When HfZrO4 (I41/a) ((001) biaxial strain, ε = +1%) is calculated with LDA, the theoretical Eg is 4.00 eV. We ran HSEsol on IrSn (R-3m) and found that its theoretical Eg is 0.00 eV. When Lu2ScAuO6 (P-1) (lattice parameters set to Lu2ScCuO6 values) is calculated with HSE06, the theoretical Eg is 3.70 eV. When Bi2S2Se (Immm) is calculated with revTPSS, the theoretical Eg is 0.91 eV. When B2Al5P7 (R3m) (at 6 GPa) is calculated with HSE06, the theoretical Eg is 1.62 eV. We ran PBEsol0 on CuInTe2 (I-42d) and found that its theoretical Eg is 1.45 eV. In the lab, it shows a band gap of 0.98 eV (chalcopyrite). We ran HSE06 on CsCl-type PbTe (pressurized to 3 GPa) and found that its theoretical Eg is 0.00 eV. In the lab, PbTe (phase not stated) at ambient pressure shows a band gap of 0.31 eV (300 K, at L point). We ran r²SCAN+rVV10 on C10H4F2O2S (Pnma) (pressurized to 6 GPa) and found that its theoretical Eg is 2.73 eV. We ran HSE06 on Pb2Sn2MgS5 (R3m) (at 4 GPa) and found that its theoretical Eg is 0.00 eV. When MgLa3O (Pm-3m) (pressurized to 0.5 GPa) is calculated with HSE06, the theoretical Eg is 0.00 eV. We ran r2SCAN on Sc3In3SnSe8 (R-3m) (pressurized to 4 GPa) and found that its theoretical Eg is 0.00 eV. We ran LC-ωPBE on Ba3Bi2P4 (C2/c) and found that its theoretical Eg is 5.51 eV. When B2 NiAl (Pm-3m) is calculated with LDA (VWN), the theoretical Eg is 0.00 eV. Measurements on it find a band gap of 0 eV (CsCl structure, metallic, no gap). When wurtzite InP (P63mc) ((10-10) biaxial strain, ε = -0.8%) is calculated with HSE06, the theoretical Eg is 1.52 eV. In the lab, InP (P63mc) shows a band gap of 1.42 eV (nanostructure, 300 K, photoluminescence). When C2H5O3Re (P21/c) (pressurized to 6 GPa) is calculated with HSE06+D3, the theoretical Eg is 4.65 eV. We ran r2SCAN on ScO2 (C2/m) ((001) biaxial strain, ε = +2.4%) and found that its theoretical Eg is 3.89 eV.